When SnAg₂Au (space group Amm2) is calculated with PBE, the V/N is 19.5 A^3/atom.

In the lab, GaN (P63mc) shows a band gap of 3.44 eV (direct). We ran PBE0@PBE on gallium mononitride and found that its calculated smallest valence-to-conduction band gap at the same k-point is 3.570 eV.

We ran PBE0@PBE on a freestanding sheet of Ga₂Bi₂SeTe₂S₃ (remark: doubtful) and found that its conduction band minimum below the vacuum level is 4.61 eV.

When YSc2In3N6 (space group Cm) (-2.4% biaxial strain in the (001) plane) is calculated with PBE (remark: doubtful), the direction-averaged hole mass m_h (harmonic mean) is 0.505 m0.

When B₂AlSb₃ (space group Imm2) is calculated with PBEsol, the bulk elastic modulus is 82 GPa.

When Al₂In₄N₃As₃ (space group Pmm2) ((001) biaxial strain, ε = -3%) is calculated with PBEsol, the average DOS within approximately ±0.4 eV of the Fermi level is 0.214 states/eV per atom and the average in-plane normal stress (+ tensile, − compressive) is -2.833 GPa.

Experimentally, unstrained BP (zincblende, F-43m) has an electronic permittivity of 8.6. We ran PBE+D3(BJ) on BP (space group F-43m) (on the lattice of BAs) and found that its average ε_∞ is 9.355.

We ran PBE+D3(BJ) on W2V2S3Se5 (space group Pm) and found that its crystal density is 7.185 g/cc, its average nearest-neighbor distance ⟨d_NN⟩ is 2.411 Å, its unit-cell edge length a is 5.600 Å, its b-axis lattice constant is 3.233 Å, its unit cell dimension c is 12.26 Å and its conventional unit-cell parameter β is 90.34 degrees.

When Al₃In₅N₈ (space group C2/m) ((010) biaxial strain, ε = -0.5%) is calculated with PBEsol, the effective mass of electrons is 0.16 m0.

When Nb₂PbBa₃O₉ (space group P6₃/mmc) ((0001) biaxial strain, ε = +1%) is calculated with PW91, the calculated VBM–CBM gap is 2.71 eV.

We ran PBEsol on Mg4N (space group Pm-3m) and found that its crystal density is 2.193 g/cc, its average nearest-neighbor distance ⟨d_NN⟩ is 2.373 Å, its unit-cell edge length a is 4.383 Å and its average first-shell bond length around the Mg site is 2.797 Å.

When Al₅P₃As₂ (space group R3m) is calculated with GFN1-xTB (tight binding), the single-crystal elastic constant C44 is 28.62 GPa, the polycrystalline Poisson's ratio ν (Hill average) is 0.289, the empirically estimated Vickers hardness is 5.072 GPa, the speed of sound (longitudinal, polycrystalline) is 6.232 km/s, the transverse wave speed c_T in a polycrystalline solid is 3.393 km/s and the Debye temperature from elastic constants is 405.3 K.

When HfTiCN (space group P4/mmm) ((001) biaxial strain, ε = +0.5%) is calculated with LDA, the V/N is 10.6 A^3/atom.

When Al₁₂Mo₂NbTa (space group Pmmm) ((001) biaxial strain, ε = -3%) is calculated with PBEsol, the average DOS within approximately ±0.4 eV of the Fermi level is 0.415 states/eV per atom, the strain-induced change in total energy is 30.72 meV per atom and the average in-plane normal stress (+ tensile, − compressive) is -11.31 GPa.

Experimentally, Te (rhombic) has a density of 6.24 g/cm³ (293 K). When Te (space group C2/m) is calculated with PBEsol, the crystal density is 6.783 g/cc, the average nearest-neighbor distance ⟨d_NN⟩ is 3.099 Å, the unit-cell edge length a is 7.525 Å, the b-axis lattice constant is 4.349 Å, the unit cell dimension c is 5.728 Å and the conventional unit-cell parameter β is 90.02 degrees.

As measured, unstrained NiSi (Pnma) has a volume of 12.10 Å³/atom (diffraction). We ran PBEsol on MnP-type NiSi (space group Pnma) (+0.5% uniaxial strain along [010]) and found that its V/N is 11.8 A^3/atom.

We ran PBE on SnFe₆As (space group P6̄m2) (biaxially strained by -3% in the (0001) plane, cell otherwise fixed) (remark: doubtful) and found that its strain-induced change in total energy is 25.75 meV per atom.

In the lab, MgSiAs2 (I-42d) shows an optical gap of 1.83 eV (at an unstated temperature). When chalcopyrite magnesium silicon arsenide is calculated with PBE, the calculated smallest valence-to-conduction band gap at the same k-point is 1.160 eV.

We ran PET-OMat-S (machine-learned potential) on MnMoP₂ (space group P3̄m1) and found that its ΔE_f is -0.56 eV per atom.

When B₄N₃As (space group Cm) is calculated with GFN1-xTB (tight binding), the V/N is 7.7 A^3/atom.

When sodium lanthanum titanate (space group P4/mmm) is calculated with PBEsol, the effective mass of electrons is 0.57 m0.

When ZnMg₁₀As (space group Amm2) is calculated with SevenNet-l3i5 (machine-learned potential) (remark: doubtful: it relaxed to a cell whose proportions differ from the given one's by over 8%; without LO-TO splitting), the highest optical phonon frequency at Γ is 240 cm-1.

When a freestanding sheet of SnGeTe₂ is calculated with PBE0@PBE, the calculated VBM–CBM gap is 1.49 eV.

When ZrSiC2 (space group P63mc) is calculated with PBE, the V/N is 13.5 A^3/atom.